Simulation summary

Q: What does PW91 give for orthorhombic CrInO₃ in Pna2₁, No. 33 (+2.4% biaxial strain parallel to (100))?
A: The reciprocal of the direction-averaged inverse hole effective mass is 2.394 m₀ and the maximum atom-resolved spin moment is 2.793 Bohr magnetons.
In the lab, CrInO3 (Pnma) shows an ordered moment of 2.5 μB (for Cr, at 1.5 K, by neutron diffraction, on a polycrystal).

Q: What does DFT-LDA give for AsCl3 in R-3 (at 1 GPa) (remark: doubtful: it relaxed to a cell whose proportions differ from the given one's by over 8%)?
A: The reciprocal of the direction-averaged inverse hole effective mass is 2.779 m₀.

Task: estimate the GGA-PBE result for trigonal Al₂InP₃ in P3m1, No. 156 (+1.2% shear deformation between [0001] and [11̄00]).
Answer: reciprocal of the direction-averaged inverse hole effective mass 0.299 m₀, E(ε) − E(0) 0.366 meV atom⁻¹ and tangential stress 0.425 GPa

Task: estimate the DFT-LDA result for Sc2InAlN4 in P3m1.
Answer: reciprocal of the direction-averaged inverse hole effective mass 0.664 m₀

Q: What does revPBE give for Al₂ZnO₄ spinel in Fd3̄m, No. 227 (remark: doubtful)?
A: The reciprocal of the direction-averaged inverse hole effective mass is 0.887 m₀.

Task: estimate the GGA-PBE result for cubic HfSrO₃ (at p = 9 GPa) (remark: doubtful).
Answer: reciprocal of the direction-averaged inverse hole effective mass 1.206 m₀

Q: What does AM05 give for monoclinic InScSi₂O₇ in C2/c, No. 15?
A: The reciprocal of the direction-averaged inverse hole effective mass is 2.721 m₀.

Q: What does RPBE give for monoclinic Pb₃SSeTe in Cm, No. 8?
A: The reciprocal of the direction-averaged inverse hole effective mass is 0.228 m₀.

Q: What does PBE+D3(BJ) give for α-ZrNI in Pmmn?
A: The reciprocal of the direction-averaged inverse hole effective mass is 0.376 m₀.

Task: estimate the GGA-PBEsol result for tetragonal TiZr₂Ba₃O₉ in P4/mmm, No. 123 (remark: doubtful).
Answer: reciprocal of the direction-averaged inverse hole effective mass 1.246 m₀

Task: estimate the GGA-PBE result for monoclinic SnSi₂O₆ in C2, No. 5 (remark: doubtful).
Answer: reciprocal of the direction-averaged inverse hole effective mass 3.158 m₀

Q: What does DFT-LDA give for orthorhombic ordered Cd₀.₈Hg₀.₂Te in Imm2, No. 44?
A: The reciprocal of the direction-averaged inverse hole effective mass is 0.095 m₀.